Calculated properties

| formula | space group | method | V/N [Å3/atom] | lab value |
|---|---|---|---|---|
| AlGa₃Sb₄O₁₆ | C2, No. 5 | r2SCAN meta-GGA | 10.5 | - |
| SnPtSSe₃ | Cm, No. 8 | r2SCAN+D3(BJ) | 23.1 | - |
| Ca₃PCl₃ | Pm-3m, No. 221 | DFT-LDA | 24.3 | volume = 26.22 Å³/atom (diffraction) |
| Ir₂CoPt | P4mm, No. 99 | DFT (PBEsol) | 13.4 | - |
| Ba₂Ca₂SbBiS | I4mm, No. 107 | r2SCAN meta-GGA | 36.1 | - |
| ZnAg | Fd-3m, No. 227 | optPBE-vdW | 16.7 | ZnAg (Pm-3m): volume = 15.72 Å³/atom (diffraction) |
| Ga₃AlP₂NAs | Pm, No. 6 | DFT (PBEsol) | 18.3 | - |
| SrIn | C2/m | WC | 34.9 | - |
| Sc₃PdGaSn | I4/mmm, No. 139 | SevenNet-l3i5 (machine-learned potential) | 20.2 | - |
| Pd2Al | I4/mmm | r2SCAN meta-GGA | 14.3 | - |
| TiS5 | Cmcm | r2SCAN+D3(BJ) | 20.1 | - |
| BaV₂F₁₂ | P1, No. 1 | r2SCAN+rVV10 | 14.0 | - |
| PtPdTe2Se2 | Pc | r2SCAN meta-GGA | 22.3 | - |
| SrAg2GeS4 | I222 | DFT-LDA | 21.0 | - |
| Sr4Ni2Pt6Si7Ge | I-42m | DFT (PBEsol) | 17.7 | - |
| AuInSe₂ | Fmm2, No. 42 | HSE06 hybrid DFT | 29.7 | - |
| Cu₂ZrS₃ | C2/m, No. 12 | r2SCAN+rVV10 | 18.4 | - |
| kesterite CuAgZnSnS₄ | - | HSE06 hybrid DFT | 21.6 | - |
| HfZr₅GaSb₂ | Amm2, No. 38 | PET-OMAD-S (machine-learned potential) | 21.2 | - |
| Pd₂Ni₃GeSi₃ | Amm2, No. 38 | DFT (PBEsol) | 12.8 | - |
| Y₂PtSi | Amm2, No. 38 | r2SCAN+SOC | 22.3 | - |
| Co₃IrAlGa₃ | Pmmm, No. 47 | DFT (PBEsol) | 12.1 | - |
| Y3Au2Zn | P4/mmm | r2SCAN+SOC | 22.8 | - |
| Co₅Pd₃ | Amm2, No. 38 | DFT (PBEsol) | 12.1 | - |